First-principles data

formula, symmetry, case, theory, remark, result, measured
rhombohedral WNb3, R-3m, -, r2SCAN, -, N(E) within ~0.2 eV of EF 1.095 states/eV per atom; average Fermi velocity 5.756 10⁵ m/s, -
cubic RbI, Fm-3m, in the unit cell of KI, HSE06@PBE, -, calculated lowest direct band-gap energy E_dir 5.028 eV, "unstrained RbI (rocksalt, Fm-3m): band gap 6.1 eV"
CoTiO2Br2, -, "two-dimensional (2D) nanosheet, +2% in-plane uniaxial strain perpendicular to the shortest lattice vector", SevenNet-l3i5 (machine-learned potential), -, elastic strain energy 3.051 meV per atom; 2D uniaxial stress σ (positive in tension) 2.185 N/m, -
CoSe, P63/mmc, -3.6% uniaxial strain along [0001], r2SCAN, without LO-TO splitting, highest-frequency Γ mode without LO–TO splitting 265 1/cm, -
hexagonal ordered FeGe0.5Si0.5, P-6m2, -, LDA, doubtful: it includes the strain energy of another functional's geometry, ΔEf -0.37 eV/atom, -
trigonal Mn3Co6Ga2Ge, P-3m1, -, PBE, doubtful, total magnetic moment per atom 1.10 μB/atom, -
trigonal PtCu2Al6, P-3m1, -, PBEsol, -, ΔEf -0.41 eV/atom, -
rhombohedral ordered FeSn0.25Si0.75, R3, -, LDA, -, N(E) within ~0.2 eV of EF 1.019 states/eV per atom, -
KSnF3, Pm-3m, -, PBEsol, -, K0 44 GPa, -
monoclinic HfO2, P21/c, -1% biaxial strain in the (100) plane, optB86b-vdW, doubtful, orientationally averaged effective hole mass (harmonic average) 2.323 m_0, -
tetragonal IrNi2Cu, I4/mmm, -, MACE-MPA-0 (machine-learned potential), -, isotropic aggregate VS 2.711 km s⁻¹; Debye temperature (elastic) 392.6 K, -
TiNbN2, P4/mmm, +1.5% biaxial strain in the (001) plane, revTPSS, -, N(E) within ~0.2 eV of EF 0.475 states/eV per atom; average Fermi velocity 7.720 10⁵ m/s, -
hexagonal BiBr3, P6322, -, rev-vdW-DF2, -, orientationally averaged effective hole mass (harmonic average) 3.585 m_0, -
ordered W0.5Mo0.5Se2, -, "two-dimensional (2D) nanosheet, in-plane εxx = εyy = -1.6%", HSE06@PBE, -, E_vac − E_VBM 5.29 eV, -
monoclinic RuMoWTiO8, Pm, -, PET-OMat-S (machine-learned potential), doubtful: it relaxed to a cell whose proportions differ from the given one's by over 8%; without LO-TO splitting, highest-frequency Γ mode without LO–TO splitting 780 1/cm, -
orthorhombic KCo4SbO7, Cmc21, -, r2SCAN, -, maximum local spin moment 2.580 μB, -